Computed values

## BeGeN2 (I-42d)
HSE03 results
theoretical direct gap Eg,dir: 4.312 eV
measured: BeGeN2 (Pmc21): band gap 4.9 eV (powder, diffuse reflectance)

## ordered ZrIn0.5Al0.25Ga0.25 (Cmmm, No. 65)
DFT (r2SCAN) results
density of states within about 0.4 eV of the Fermi energy: 0.605 states/eV per atom

## ZnIn2GeO6 (R3, No. 146), -1.6% [0001] uniaxial strain
evGW0@r2SCAN results
theoretical electronic band gap: 3.54 eV

## TiMoReSe6 (P3m1)
DFT-LDA results
remark: doubtful: it includes the strain energy of another functional's geometry
formation energy: -0.62 eV atom⁻¹

## C6H6INO (P2_1, No. 4)
SevenNet-l3i5+D3(BJ) (machine-learned potential) results
remark: without LO-TO splitting
top zone-centre optical mode: 3181 1/cm

## KTlBa2Br6 (R3)
DFT (r2SCAN) results
median energy of optical transitions: 8.226 eV

## strontium pyrotantalate (Cmc2_1, No. 36)
TASK results
remark: doubtful
mh* (harmonic average over directions): 1.839 mₑ

## Hf2RePt (P4/mmm, No. 123)
DFT (PBEsol) results
bulk modulus B0: 211 GPa

## Gd2CN2O2 (P-3m1, No. 164), -0.75% (0001) biaxial strain
PET-OMat-S (machine-learned potential) results
mean atomic volume: 14.7 A^3/atom

## GdSn (Pm-3m)
hybrid DFT (HSE06) results
mean atomic volume: 27.7 A^3/atom

## ordered Al0.25Sc0.5In0.25N (P2/m, No. 10)
MACE-MPA-0 (machine-learned potential) results
formation energy: -1.14 eV atom⁻¹

## SrCu2SiS4 (I-42m, No. 121)
evGW0@r2SCAN results
theoretical electronic band gap: 2.39 eV
measured: SrCu2SiS4 (trigonal): band gap 3.4 eV